Simulation summary

GGA-PBE run on TaSbS5 (Pm) (remark: doubtful) finished: theoretical direct band gap = 0.372 eV
GGA-PBE run on Sr2HfRuO6 (I4/m) finished: crystal density = 6.960 g/cm³, mean nearest-neighbor separation = 2.138 Å, unit cell dimension a = 5.684 Å, c lattice constant = 8.134 Å, mean distance between the hafnium site and the 6 closest atoms = 2.065 Å
PET-OMat-S (machine-learned potential) run on CaZrPd6B (P4mm) finished: frequency of the lowest Γ-point optical mode (negative values denote imaginary frequencies) = 67.67 cm^-1
rev-vdW-DF2 run on ZnPbSe2 (P-6m2), pressure: 0.5 GPa finished: atomic volume = 30.4 Å³ per atom
GGA-PBE run on Li8CoO6 (P63cm), +2% uniaxial strain along [0001] finished: max. atomic spin moment m_s = 0.705 μ_B
PBE+D3(BJ) run on 1T-platinum diselenide (P-3m1), -3% [1-100] uniaxial strain finished: atomic volume = 19.6 Å³ per atom; vs observed: unstrained PtSe2 (P-3m1): volume = 20.18 Å³/atom (diffraction)
DFT-LDA run on TiSi4C5 (R3m), pressure: 6 GPa finished: theoretical electronic band gap = 1.13 eV
DFT-LDA run on CrLaGe3 (P6_3/mmc), +3% (11-20) biaxial strain finished: magnetic moment = 0.26 μ_B/atom; vs observed: unstrained CrLaGe3 (hexagonal, P63/mmc): saturation moment per atom = 0.25 μB
DFT-LDA run on cubic spinel cadmium orthostannate (remark: doubtful: it includes the strain energy of another functional's geometry) finished: formation enthalpy = -1.35 eV per atom
rSCAN run on InLiO (P4/mmm), +4.5% biaxial strain in the (110) plane finished: average DOS within approximately ±0.2 eV of the Fermi level = 0.142 states/eV per atom, total energy per atom referenced to zero strain = 21.61 meV/atom, average in-plane stress (σ_xx + σ_yy)/2 (tensile > 0) = 5.832 GPa
optB88-vdW run on hafnium orthosilicate (Cmmm), -3% (001) biaxial strain finished: theoretical electronic band gap = 2.20 eV; vs observed: unstrained HfSiO4 (amorphous): band gap = 6.0 eV
MACE-MPA-0 (machine-learned potential) run on InY2ScO6 (R3) finished: G_H = 62.76 GPa, isotropic Young's modulus in the Voigt–Reuss–Hill (VRH) scheme = 164.4 GPa, elastic modulus C11 = 256.9 GPa, elastic modulus C12 = 132.7 GPa, elastic modulus C13 = 90.02 GPa, elastic modulus C33 = 186.2 GPa